Computed values

r²SCAN gives Sr2AuN (Cmcm) a cell volume per atom of 23.5 Å^3/atom. In experiments on it, the volume is 23.61 Å³/atom (diffraction).
r2SCAN+rVV10 predicts that tetragonal silver selenogallate (AgGaSe2) (P-4m2) has an E_f of -0.48 eV atom⁻¹. Experimentally, AgGaSe2 (I-42d) has a formation enthalpy of -239.4 kJ/mol, or -0.6203 eV/atom (298 K, EMF).
r2SCAN+U predicts that MnPtF6 (Fm-3m) has a calculated smallest direct gap of 2.23 eV.
r²SCAN gives SnRuF8 (P4/mmm) a cell volume per atom of 13.1 Å^3/atom.
GGA-PBEsol gives shandite-type Pd3Pb2S2 a density of 9.41 g/cm^3 and a Fermi-level density of states of 0.30 per eV per atom. Experiment gives Pd3Pb2S2 (laflammeite, monoclinic) a density of 9.41 g/cm³ (natural mineral, calculated from X-ray cell).
r²SCAN gives Cs2Hg3In (R-3m) a cell volume per atom of 35.5 Å^3/atom.
r²SCAN gives tetragonal Ba3SrSnTeS4 (P4/nmm) a net magnetization of 0.00 Bohr magnetons per atom.
r²SCAN gives MgIO4(IO3) (P1) a cell volume per atom of 13.9 Å^3/atom.
r2SCAN+rVV10 predicts that orthorhombic MnThTe3 (Cmcm) has a net magnetization of 0.00 Bohr magnetons per atom.
r2SCAN+rVV10 predicts that Y3BiO4Cl4 (R3m) has an E_f of -2.96 eV atom⁻¹.
r²SCAN gives tetragonal Tl2ZnSiSe4 (I-42m) a clamped-ion permittivity ε_∞ computed with the r2SCAN functional of 8.22.
r2SCAN+rVV10 gives InReO4F2 (P-1) a net magnetization of 0.00 Bohr magnetons per atom.
r2SCAN+rVV10 predicts that cubic TiCoPdAl (F-43m) has a largest site-resolved magnetic moment of 1.59 Bohr magnetons, a saturation magnetization of 0.00 T, an absolute DOS spin polarization at E_F of 0.0 % and a magnetic energy difference ΔE = E_other − E_FM (lowest-energy other order) of -25.9 meV per magnetic atom.
r²SCAN predicts that Zr7H8 (R-3m) has a calculated band gap of 0.00 eV.
r2SCAN+rVV10 gives K2OsBr6 (P21/c) a largest site-resolved magnetic moment of 1.26 Bohr magnetons, a saturation magnetization of 0.00 T and a magnetic energy difference ΔE = E_other − E_FM (lowest-energy other order) of -9 meV per magnetic atom.
r²SCAN predicts that tetragonal NaAlGe (P4/nmm) has a density of 3.22 g/cm^3, a cohesive energy of 3.11 eV atom⁻¹ and a Fermi-level density of states of 0.10 per eV per atom.
HSE06 gives tetragonal lithium borofluoride (LiBF4) (I41/amd) a net magnetization of 0.00 Bohr magnetons per atom.
GGA-PBE predicts that tetragonal Eu5Au11In4 (I4) has a density of 12.09 g/cm^3, a formation energy with respect to competing phases of 20 meV atom⁻¹, a cohesive energy of 3.25 eV atom⁻¹ and a Fermi-level density of states of 0.74 per eV per atom.
r²SCAN gives tetragonal Th2Ni2In (P4/mbm) an E_f of -0.53 eV atom⁻¹.
r²SCAN predicts that Cs4Pb5 (P21) has a net magnetization of 0.00 Bohr magnetons per atom.
r²SCAN predicts that cubic Fe3Pt (Pm-3n) has a cell volume per atom of 13.2 Å^3/atom. Experimentally, Fe3Pt (Pm-3m) has a volume of 14.49 Å³/atom (diffraction).
r2SCAN+D4 predicts that (C8H12N2)(Br2) (Immm) has a net magnetization of 0.00 Bohr magnetons per atom.
HSE06 predicts that orthorhombic LiCr2O4 (Pmc21) has a HSE06 band gap of 0.88 eV.
GGA-PBE gives tetragonal Sr2MgRuO6 (I4/m) a calculated band gap of 0.00 eV.
r2SCAN+U gives cubic BaMoO3 (Fm-3m) a net magnetization of 0.20 Bohr magnetons per atom.
r2SCAN+rVV10 gives monoclinic SeAtI (Cm) a density of 6.21 g/cm^3.
r²SCAN gives hexagonal NaCaAu2Si2 (P-6m2) (ISPIN = 1) a cell volume per atom of 19.3 Å^3/atom.
r2SCAN+U predicts that rhombohedral Ca4Mn2RuO9 (R3) has a cell volume per atom of 12.4 Å^3/atom.
r²SCAN gives monoclinic CsUO3Cl (C2/m) a rigidity modulus of 11 GPa and an E of 29 GPa.
r²SCAN gives Ta3AlC2 (P63/mmc) a rigidity modulus of 170 GPa and an E of 413 GPa.
r²SCAN gives monoclinic RbPbVO4 (P21/m) an E_f of -2.18 eV atom⁻¹.
r²SCAN predicts that U2Ru3Pt3 (R-3m) has a net magnetization of 0.11 Bohr magnetons per atom.